Computed values

N6S5 (space group C2/c) | r2SCAN+rVV10 | bulk modulus B: 16 GPa
Pd2MnZn2O8 (space group C2/m) | r2SCAN+U | bulk modulus B: 151 GPa
Pd4YLa (space group Cmcm) | r²SCAN | bulk modulus B: 104 GPa
hexagonal OsB | r²SCAN | bulk modulus B: 374 GPa; vs expt.: bulk modulus = 431 GPa (powder)
Pd7ScAs2 (space group I4/mmm) | r²SCAN | bulk modulus B: 154 GPa
Mg7Ba2 (space group R-3m) | r2SCAN+rVV10 | bulk modulus B: 27 GPa
SnRhS (space group P2_1/c) | r2SCAN+rVV10 | bulk modulus B: 131 GPa
In2Zn3O6 (space group P1) | r²SCAN | bulk modulus B: 148 GPa
AlZnAsSe (space group Pmn2_1) | r2SCAN+rVV10 | bulk modulus B: 71 GPa
Hg2CdO2(SeO4) (space group P-1) | r2SCAN+rVV10 | bulk modulus B: 68 GPa
IrPtCa2O6 (space group C2/m) | r²SCAN | bulk modulus B: 175 GPa
PdSnSe2 (space group Pmn21) | r2SCAN+rVV10 | bulk modulus B: 83 GPa
BiIn2Se (space group I4_1/amd) | r2SCAN+rVV10 | bulk modulus B: 56 GPa
Lu2Mo4O15 (space group P21/c) | r²SCAN | bulk modulus B: 51 GPa
SnZnLi2Te4 (space group I-42m) | r2SCAN+rVV10 | bulk modulus B: 31 GPa
CdSrSbH (space group P3m1) | r2SCAN+rVV10 | bulk modulus B: 43 GPa
Sn3Bi2Se6 (space group R-3m) | r2SCAN+rVV10 | bulk modulus B: 41 GPa
ScZr3BN3 (space group Pm-3m) | r²SCAN | bulk modulus B: 223 GPa
W5SiB18 (space group P3m1) | r²SCAN | bulk modulus B: 275 GPa
Au3RbSe2 (space group P-3m1) | r²SCAN | bulk modulus B: 15 GPa
orthorhombic perovskite TaCaO2N | r²SCAN | bulk modulus B: 199 GPa
Nb2Tc (space group I4/mmm) | r²SCAN | bulk modulus B: 225 GPa
TcW12Sc7O48 (space group P1) | r²SCAN | bulk modulus B: 37 GPa
NbLuGe (space group P4/nmm) | r2SCAN+rVV10 | bulk modulus B: 118 GPa